DFT results

orthorhombic Cu4O (Imma, #74) was studied in r2SCAN, where its E_f equals -0.27 eV per atom.
Within r2SCAN+U+rVV10, monoclinic MoVF8 (C2/m, #12) is found to have an E_f of -2.83 eV per atom.
Within r2SCAN, tetragonal AgPd5Te (P4/mmm, #123) is found to have an E_f of -0.19 eV per atom.
Within r2SCAN+rVV10, trigonal Pd3HgTe4 (P-3m1, #164) is found to have an E_f of -0.26 eV per atom.
orthorhombic WTi2O6 (Pmn2_1, #31) was studied in r2SCAN+U, where its E_f equals -2.71 eV per atom.
Within r2SCAN+rVV10, tetragonal ScSbN (I4/mmm, #139) is found to have an E_f of -1.21 eV per atom.
Within r2SCAN, Mn9RuSn2 (P-3m1) is found to have an E_f of -0.03 eV per atom.
trigonal Bi2SnBe (P3m1, #156) was studied in r2SCAN+rVV10, where its E_f equals 0.06 eV per atom.
Mg2Cr5C3 (P21/m) was studied in r2SCAN, where its E_f equals 0.05 eV per atom.
orthorhombic Mg3SbP (Ibca, #73) was studied in r2SCAN+rVV10, where its E_f equals -0.61 eV per atom.
cubic SnZnCu6 (Fm-3m, #225) was studied in r2SCAN, where its E_f equals 0.02 eV per atom.
Ag3PtSbTe4 (Pbca) was studied in r2SCAN+rVV10, where its E_f equals -0.17 eV per atom.
willemite-II Si3N4 (I-43d, #220) was studied in r2SCAN, where its E_f equals -1.18 eV per atom. In experiments on Si3N4 (P63), the formation enthalpy is -828 kJ/mol (powder, 298.15 K, fluorine combustion calorimetry).
hexagonal SnCr6Ti6Ge5 (P-6, #174) was studied in r2SCAN, where its E_f equals -0.37 eV per atom.
cubic Al2AuCr (Fm-3m, #225) was studied in r2SCAN, where its E_f equals -0.16 eV per atom.
orthorhombic TcWCsO5F (Imma, #74) was studied in r2SCAN+U, where its E_f equals -2.20 eV per atom.
Within r2SCAN, MgNiAl5 (I4/mmm) is found to have an E_f of -0.22 eV per atom.
Within r2SCAN, Ni2SnO4 (Fd-3m) is found to have an E_f of -1.40 eV per atom.
Within r2SCAN+rVV10, trigonal Ni3Cu2S4 (P321, #150) (spin polarisation off) is found to have an E_f of -0.29 eV per atom.
Ti2RuO6 (P-421m) was studied in r2SCAN+U, where its E_f equals -2.60 eV per atom.
orthorhombic TiFeNiAgO5 (Pmn2_1, #31) was studied in r2SCAN+U, where its E_f equals -1.85 eV per atom.
Within r2SCAN, tetragonal LiBe4H27B6 (P-4, #81) is found to have an E_f of -0.14 eV per atom.
monoclinic Mo2S5 (Cm, #8) was studied in r2SCAN+rVV10, where its E_f equals -0.83 eV per atom.
orthorhombic CdRhYSi (Pnma, #62) (spin polarisation off) was studied in r2SCAN, where its E_f equals -0.78 eV per atom.